vdW-DF-cx predicts that NaAlGe (sodium aluminum germanide) [No. 129] has a calculated energy gap of 0.0 eV.
HSE06+D3 predicts that tetragonal AISe has a calculated energy gap of 1.0 eV. Experimentally, it has a band gap of 1.22 eV (chalcopyrite, 300 K, optical absorption).
HSEsol predicts that gadolinium hexaboride [No. 221] has a calculated energy gap of 0.0 eV.
revPBE+D3 predicts that disodium metasilicate [No. 36] has a calculated energy gap of 4.2 eV.